Sn2GeSi2 in R3m, no. 160 | SevenNet-0 (machine-learned potential) | E_form 0.13 eV atom⁻¹
cotunnite (lead chloride) in Pnma, no. 62 | r2SCAN meta-GGA | longest Cl–X distance (X = first-shell neighbor) 3.123 Å
2H-barium manganite in P63/mmc, no. 194 | DFT (PBEsol) | maximum local spin moment 2.683 μB | total energy with respect to the P63mc structure 0.36 meV per atom; vs measured: ordered moment = 1.31 μB (for Mn, 1.7 K, neutron powder diffraction)
potassium iron fluoride (K3FeF6) in Fm-3m, no. 225 | DFT (PBEsol) | lattice constant a 8.787 Å | mass per unit volume 2.811 g/cm3 | average distance from each atom to its closest neighbor 2.229 Å
Hf2ZrTi3N6 in Cm, -1% biaxial strain in the (001) plane | DFT (PBEsol) | electronic DOS in a window of about ±0.4 eV centered on the Fermi energy 0.360 states/eV per atom | strain energy Es 3.771 meV per atom | average in-plane stress (tensile positive) -5.506 GPa
wurtzite GaAs in P63mc | GFN1-xTB (tight binding) | min. optical phonon freq. at Γ (imag. as negative) 46.29 1/cm
Au2NiF5 in Cmcm | PBE+U | lattice constant a 9.574 Å | lattice parameter b 6.391 Å | lattice parameter c 7.598 Å
barium nickel germanide (Ba2Ni5Ge4) in C2/m, no. 12, (010) biaxial strain, ε = -0.8% | r2SCAN meta-GGA | longest Ba–X distance (X = first-shell neighbor) 4.071 Å | out-of-plane strain ε⊥ for the (010) orientation 0.406 %
SnSi7C8 in P3m1, no. 156 | GLLB-SC | electron band mass 0.43 m_e
zirconium nickel silicide (ZrNiSi2) in Pmn21, no. 31 | AM05 | E_form -0.77 eV atom⁻¹
barium titanium vanadium oxide (Ba2TiVO6) in P4/mmm, no. 123 | DFT-LDA | electronic DOS in a window of about ±0.2 eV centered on the Fermi energy 0.264 states/eV per atom | spin polarization around the Fermi energy 36.12 % | maximum local spin moment 0.550 μB
ScBaPI2 in P-6m2, at 6 GPa | rVV10 | average volume per atom 34.4 Å3/atom
magnesium zirconium silicide (MgZr11Si8) in P4/m, no. 83 | PET-OMat-S (machine-learned potential) | bulk modulus K 122 GPa
Ti2N2O in Cmc21, no. 36, under uniaxial strain of -1% in the [001] direction | rVV10 | calculated bandgap 2.07 eV
InBPAs in P3m1, no. 156, (10-10) biaxial strain, ε = -1.6% | DFT (PBEsol) | electronic DOS in a window of about ±0.2 eV centered on the Fermi energy 0.078 states/eV per atom | strain energy Es 6.061 meV per atom | average in-plane stress (tensile positive) -3.246 GPa
HfCoGa in P-62m | SevenNet-l3i5 (machine-learned potential) | average volume per atom 15.3 Å3/atom
Ca2AlBiO6 in Fm-3m, at 6 GPa | r2SCAN meta-GGA | electron band mass 0.28 m_e
Sr-Fe-Pt compound SrFePt in Imma, no. 74, under uniaxial strain of -2.4% in the [100] direction | PET-OMat-S (machine-learned potential) | strain energy Es 3.721 meV per atom | uniaxial stress (tension positive) -2.505 GPa
SnGeSc2Sb2S8 in C222, no. 21, (001) biaxial strain, ε = +4.5% | HSEsol | calculated bandgap 0.39 eV
zinc germanium phosphide in R3m, no. 160 | DFT (PBE) | average volume per atom 20.7 Å3/atom; vs measured: ZnGeP2 (I-42d): volume = 20.05 Å³/atom (diffraction)
Mg3S2Se in R3 | DFT (PBEsol) | hole effective mass (harmonic mean over directions) 0.678 m_e
gallium selenide in C2/m, no. 12 | rev-vdW-DF2 | calculated bandgap 0.51 eV; vs measured: GaSe (P-6m2): band gap = 2.0 eV (300 K)
Cs2FBr in P4/mmm | DFT-LDA | electron band mass 0.39 m_e
barium zirconium titanium oxide (Ba2ZrTiO6) in P4mm, no. 99, (110) biaxial strain, ε = -1% | HSEsol | calculated bandgap 3.92 eV; vs measured: unstrained Ba2ZrTiO6 (alloy, Pm-3m): band gap = 3.3 eV (diffuse reflectance)